Computed values

According to PBEsol, Zn2SeTe (P-4m2) has a modulus of rigidity (Hill average) of 25.69 GPa, an E$_{VRH}$ of 66.96 GPa, an elastic stiffness constant C$_{11}$ of 98.25 GPa, an elastic stiffness constant C$_{12}$ of 27.36 GPa and an elastic stiffness constant C$_{13}$ of 45.72 GPa.
According to GLLB-SC, the gallium aluminum oxide Ga$_3$AlO$_6$ (Cm) (+1.5% uniaxial deformation along [001]) has a hole effective mass (harmonic mean over directions) of 3.687 m0.
At the MACE-MPA-0 (machine-learned potential) level, rock-salt HfN (Fm-3m) (remark: without LO-TO splitting) shows a maximum zone-center phonon frequency (no LO-TO splitting) of 397 cm^-1.
According to LDA, GeSi7C7Sn (P3m1) has an average volume per atom of 11.9 Å³/atom.
According to HSE06@PBE, SrO (P63/mmc) (started as wurtzite) has a calculated energy gap of 4.22 eV. As measured, SrO (Fm-3m) has a band gap of 5.8 eV.
At the LDA level, MoSnS$_2$Se$_2$ (Cm) (remark: doubtful: it includes the strain energy of another functional's geometry) shows a formation energy of -0.41 eV/atom.
At the LAK level, cubic perovskite lanthanum manganite shows an electronic DOS in a window of about ±0.2 eV centered on the Fermi energy of 0.096 states/eV per atom, a near-E$_F$ spin polarization of 99.88 % and a largest local spin magnetic moment μ$_{spin}$ of 3.734 μB. In experiments on LaMnO3 (perovskite, Pnma), the ordered moment is 3.9 μB (for Mn).
At the PET-OMat-S (machine-learned potential) level, SrMg2CaH8 (P-3m1) shows an elastic stiffness constant C$_{11}$ of 25.14 GPa, an elastic stiffness constant C$_{12}$ of 27.74 GPa, an elastic stiffness constant C$_{13}$ of 17.08 GPa, an elastic stiffness constant C$_{33}$ of 54.53 GPa and an elastic stiffness constant C$_{44}$ of -13.08 GPa.
At the r²SCAN level, the Ti-Ta-Nb-Ru compound Ti$_2$TaNbRu$_4$ (Pmmm) shows a calculated energy gap of 0.00 eV.
According to HSEsol, zinc metastannate (C2/m) has a calculated energy gap of 2.26 eV. Experiment gives ZnSnO3 (R-3) an optical gap of 3.7 eV (at an unstated temperature, by optical absorption).
According to LDA, the aluminum gallium phosphide AlGa$_3$P$_4$ (P$\bar{4}$3m) has a crystal density of 3.777 g/cm^3, an average nearest-neighbor distance of 2.342 angstrom, a cell length a of 5.410 angstrom and an average distance from the Ga site to its 4 nearest neighbors of 2.341 angstrom.
According to r2SCAN+rVV10, Mo$_2$S$_3$Se (Cm) has a calculated energy gap of 0.81 eV. Measurements on Mo2S3Se (alloy, P63/mmc) find an optical gap of 1.79 eV (1 layer, photoluminescence).
At the optB88-vdW level, the molybdenum tin sulfide Mo$_2$Sn$_3$S$_{10}$ (C2/m) (-1.2% uniaxial deformation along [010]) shows a calculated energy gap of 0.00 eV.
According to SevenNet-0 (machine-learned potential), the niobium platinum silicide NbPtSi (F$\bar{4}$3m) (at p = 16 GPa) has an average volume per atom of 16.7 Å³/atom. In the lab, NbPtSi (Pnma) at ambient pressure shows a volume of 15.00 Å³/atom (diffraction).
According to PBEsol, the Ta-Mo-Co compound TaMoCo$_6$ (P$\bar{6}$m2) has a formation energy of -0.19 eV/atom.
According to PBE+U, an atomically thin sheet of CrOI (remark: not the ground state; without LO-TO splitting) has a maximum zone-center phonon frequency (no LO-TO splitting) of 557 cm^-1.